Simulation summary

In experiments on FeP (Pnma), the ordered moment is 0.4 μB (orthorhombic MnP-type, for Fe, neutron powder diffraction). With DFT-PBE, we obtain for MnP-type FeP (space group Pnma) a highest spin moment of any atom of 0.678 Bohr magnetons.
With DFT (r2SCAN), we obtain for FeTl2KF6 (space group #225) a highest spin moment of any atom of 4.280 Bohr magnetons.
Calculations on manganese chloride (space group #12) with DFT (r2SCAN) yield a highest spin moment of any atom of 4.413 Bohr magnetons.
With PBE+U, we obtain for Ag3FeP2O8 (space group C2/m) a highest spin moment of any atom of 4.370 Bohr magnetons.
Calculations on CaCrCl5 (space group C2/c) with DFT-PBEsol yield a highest spin moment of any atom of 2.577 Bohr magnetons.
With DFT-PBE, we obtain for Ni3Hf2Si (space group #194) a highest spin moment of any atom of 0.000 Bohr magnetons.
Calculations on a two-dimensional crystal of TiMnCl6 (+2.4% equibiaxial in-plane strain) with HSEsol yield a highest spin moment of any atom of 4.532 Bohr magnetons.
Calculations on TiBrCl (space group #74) with LAK yield a highest spin moment of any atom of 1.742 Bohr magnetons.
Calculations on Co4Ag3CsF12 (space group #38) with DFT (r2SCAN) yield a highest spin moment of any atom of 2.740 Bohr magnetons.
Calculations on nickel metavanadate (space group #2) with PBEsol0 yield a highest spin moment of any atom of 1.639 Bohr magnetons.
With DFT-PBE, we obtain for NbTiVO6 (space group #8) (biaxially strained by +3% in the (001) plane, cell otherwise fixed) a highest spin moment of any atom of 1.697 Bohr magnetons, an E(ε) − E(0) of 23.28 meV per atom and a mean in-plane stress (negative in compression) of 10.31 GPa.
With DFT (r2SCAN), we obtain for Nb2Ni2BaO9 (space group #36) a highest spin moment of any atom of 1.240 Bohr magnetons.